Simulation summary

Pt₈AgAu (P2/m, No. 10) by EAM (force field) → bulk modulus 224 GPa
Y3RhPd2Sn3 (P-62m), (10-10) surface, 19.5 Å film by DFT-r2SCAN → density of states within about 0.2 eV of the Fermi level 0.482 states/eV per atom
SrTe2 (I4/mcm), (100) surface, 10.4 Å film by DFT-r2SCAN → surface energy 0.44 J/m²
Ga4NP3 (R3m), Se substituting for P (site 2 of 3), 1 in 12 by DFT (LDA) → calculated gap between filled and empty levels 0.000 eV
Hf₂TiTaN (P4/mmm, No. 123), neutral vacant Ta site (Va_{Ta}), 40-site supercell, all Δμ = 0 relative to the elemental phases by DFT-PBEsol → defect formation energy 1.80 eV
AgC4NH3I (P-1) by HSE06+D3(BJ) → calculated widest gap near the Fermi level 2.607 eV, calculated gap between filled and empty levels 2.607 eV [observed: optical gap 2.92 eV (powder, diffuse reflectance)]
Ta4N5 (I4/m), Pb substituting for Ta, 1 in 16 by r2SCAN+SOC (remark: doubtful: it includes the strain energy of another functional's geometry) → substitution energy 7.57 eV
Mg₂ZnO₃ (P3̄m1, No. 164), substitutional Ag impurity at the Zn site (Ag_{Zn}), substitution level 1/4 by PET-OMat-S (machine-learned potential) → substitution energy 3.49 eV
BiYO₃ (Pna2₁, No. 33) by DFT-r2SCAN → median energy of the optical transitions 6.998 eV
Na3HClF (C2/m) by DFT-PBEsol (remark: doubtful) → hole mass (harmonic mean over directions) 2.228 m_e
IrNi₄, thin film exposing the (100) face, approx. thickness: 8 Å, orientation: {310} (parent cubic basis), substitution: Cu for outermost Ni by DFT-r2SCAN → density of states within about 0.2 eV of the Fermi level 1.019 states/eV per atom, spin polarisation near the Fermi level -55.76 %, largest spin moment on one atom 0.915 μB
ZnAl₂Se₄(101) surface (I4̄2m, No. 121), film thickness 9.7 Å by vdW-DF2 → ionization potential 6.22 eV
La₅CoAu₂(100) surface (Pbam, No. 55), film thickness 13.5 Å by rMS-RPBEl → density of states within about 0.2 eV of the Fermi level 1.016 states/eV per atom
CdIn2Se4 (Fmm2) by HSEsol → calculated widest gap near the Fermi level 1.680 eV, calculated gap between filled and empty levels 1.680 eV [observed: CdIn2Se4 (phase not stated): band gap 1.55 eV (298 K)]
trilayer nickelate La₄Ni₃O₈, substitutional C impurity at the O site (C_{O}) (site 1 of 3), substitution level 1/16 by DFT-HSE06 → density of states within about 0.4 eV of the Fermi level 0.041 states/eV per atom, spin polarisation near the Fermi level 95.22 %, net spin moment of the cell 6 μB, largest spin moment on one atom 0.994 μB
CoNi₅In₂ (I4/mmm, No. 139) by DFT-HSE06 (remark: doubtful: it includes the strain energy of another functional's geometry) → energy of formation -0.07 eV per atom